DFT results

When SnZrSr2O6 (P4/m, no. 83) (+2% biaxial strain in the (001) plane, other dimensions held) is calculated with AM05, the m_h* (harmonic average over directions) is 1.171 mₑ.

When Sn2AlLiO6 (R3, no. 146) (+2.4% biaxial strain in the (0001) plane, other dimensions held) is calculated with DFT (PBEsol), the strain energy is 13.82 meV/atom and the avg. in-plane stress (+ = tension) is 8.743 GPa.

We ran DFT (PBEsol) on an isolated sheet of WTe2 (-0.5% biaxial strain in its plane) and found that its ⟨d_NN⟩ is 2.705 Å, its thickness excluding van der Waals radii is 3.636 Å, its minimum first-shell coordination distance d_min of Te is 2.705 Å and its d_max from Te to its first coordination shell is 2.705 Å.

We ran SevenNet-l3i5+D3(BJ) (machine-learned potential) on InBNP (R3m) and found that its heat of formation is -0.25 eV/atom.

We ran DFT (PBE) on an isolated sheet of Tl2O (+1.5% biaxial strain in its plane) and found that its theoretical minimum direct band gap is 1.111 eV.

We ran DFT (r2SCAN) on SnGeSi (Imma) (remark: doubtful) and found that its mean density of states in a window of roughly ±0.2 eV centred on E_F is 0.030 states/eV per atom.

We ran PBE+D3(BJ) on Fe4AsPCl2 (P4mm) (+1% biaxial strain in the (001) plane) and found that its volume is 17.2 A^3/atom.

When Sc3La4LuSi4 (C2/m, no. 12) is calculated with PET-OMAD-S (machine-learned potential), the heat of formation is -0.59 eV/atom.

We ran DFT (PBEsol) on LiSrGaP2 (I-4m2) (+1% uniaxial strain along [110]) and found that its lattice parameter a is 3.902 Å, its c-axis length is 12.68 Å, its volumetric mass density is 3.890 g/cm^3, its ⟨d_NN⟩ is 2.602 Å, its minimum first-shell coordination distance d_min of Sr is 3.222 Å and its d_max from Sr to its first coordination shell is 3.254 Å.

We ran SevenNet-l3i5 (machine-learned potential) on MgCdZn2S4 (P3m1) (-0.75% uniaxial strain along [11-20]) and found that its strain energy is 0.235 meV/atom and its uniaxial stress (tension positive) is -0.452 GPa.

When NaLaTi2O6 (Pmm2) (at 5 GPa) is calculated with DFT (r2SCAN) (remark: doubtful), the average electron effective mass is 0.62 mₑ.

We ran rev-vdW-DF2 on rock-salt MnS (-1.2% biaxial strain in the (001) plane) (remark: not the ground state) and found that its volume is 15.5 A^3/atom. As measured, unstrained MnS (Fm-3m) has a volume of 17.82 Å³/atom (diffraction).

When CuAgCl2 (P3m1, no. 156) is calculated with AM05, the theoretical minimum direct band gap is 0.733 eV.

When Hf5C5O2 (C2/m) (on the lattice of Hf5N5O2) is calculated with DFT (LDA), the mean density of states in a window of roughly ±0.4 eV centred on E_F is 0.229 states/eV per atom.

When Hf3CN2 (P-3m1) is calculated with DFT (PBE), the (ρλ)_c is 8.899 10⁻¹⁶ Ω m².

When GaInSc2O6 (P-3m1, no. 164) (+1.5% uniaxial strain along [0001]) is calculated with SevenNet-l3i5 (machine-learned potential), the volume is 12.7 A^3/atom.